- ordered MnSi0.5Ge0.5 (P2_1), +1.6% (001) biaxial strain: r2SCAN (remark: doubtful) volume per atom 12.9 Å3/atom
- RuPtCu2Al2 (Fmm2): r2SCAN volume per atom 13.9 Å3/atom
- PtAlIn (P4/nmm), +2.25% uniaxial strain along [100]: r²SCAN-L volume per atom 19.8 Å3/atom
- CBr4N2S3 (Pna21), at 1 GPa: HSE06+D3(BJ) volume per atom 21.8 Å3/atom
- TaSe5 (Cmcm), -1% biaxial strain in the (100) plane: rVV10 volume per atom 25.3 Å3/atom
- Cr8Al (I4/mmm), -1% axial strain in the [001] direction: PBEsol volume per atom 11.4 Å3/atom
- 1T-platinum disulfide (P-3m1): PET-OMat-S+D3(BJ) (machine-learned potential) (remark: doubtful: it relaxed to a cell whose proportions differ from the given one's by over 8%) volume per atom 17.2 Å3/atom [measured: volume = 18.26 Å³/atom (diffraction)]
- anatase (titanium dioxide): r²SCAN+D3(BJ) volume per atom 11.4 Å3/atom [measured: volume = 11.36 Å³/atom (diffraction)]
- Ag2HgSiS3Se (Cm): r2SCAN volume per atom 23.1 Å3/atom
- ordered WSe1.25S0.75 (Cm): PET-OMAD-S+D3(BJ) (machine-learned potential) volume per atom 18.0 Å3/atom
- Nb3Ag2 (P6_3/mmc): r2SCAN volume per atom 20.4 Å3/atom
- AuAgPd6In4 (P3m1): PBEsol volume per atom 16.7 Å3/atom
- CaTiCl6 (R-3m): PET-MAD-S 1.6 (machine-learned potential) volume per atom 34.7 Å3/atom
- Ta4P5 (I4/m): SevenNet-l3i5 (machine-learned potential) volume per atom 17.5 Å3/atom
- Ta7Mo (I4/mmm): PBEsol volume per atom 17.3 Å3/atom
- Ba3As2O8 (R-3m): MACE-MPA-0 (machine-learned potential) volume per atom 16.3 Å3/atom [measured: volume = 15.63 Å³/atom (diffraction)]
- Fe6Al2O (Fm-3m), spins parallel: SOGGA volume per atom 10.6 Å3/atom
- Co6Pd2FeNi (Amm2): r2SCAN volume per atom 11.8 Å3/atom
- CuBiO2 (P2_1/m), -0.75% (001) biaxial strain: PBEsol volume per atom 15.8 Å3/atom
- TiNb11 (Cmmm), -3% axial strain in the [100] direction: r2SCAN volume per atom 17.9 Å3/atom
- CrRh4 (I4/m), -2% (001) biaxial strain: PBEsol volume per atom 12.9 Å3/atom
- NiAu (Pm-3m): BEEF-vdW volume per atom 14.7 Å3/atom
- Na2LiCa6N3Se3 (C2/m): r2SCAN volume per atom 19.9 Å3/atom
- Fe2NiSn3 (Cmmm): HSE06 volume per atom 18.6 Å3/atom
- Pb3HgTe4 (P4/mmm): PET-MAD-S 1.6 (machine-learned potential) volume per atom 33.6 Å3/atom
- Cd2SiGeO6 (R3): MACE-MPA-0+D3(BJ) (machine-learned potential) volume per atom 11.0 Å3/atom
- Ga2AlN3 (P3m1), -2% (0001) biaxial strain: PBEsol volume per atom 10.8 Å3/atom
- CrFe3Te4 (P-43m): PBEsol volume per atom 22.5 Å3/atom
- InNi7O12 (Im-3): PBEsol (remark: doubtful) volume per atom 8.9 Å3/atom
- PtCu2Al (P4/mmm): PBEsol volume per atom 12.9 Å3/atom
- Mn6CN2 (P-31m), at 10 GPa: HISS (remark: doubtful) volume per atom 12.4 Å3/atom
- Au4NiGa (Cmmm): PBEsol volume per atom 15.5 Å3/atom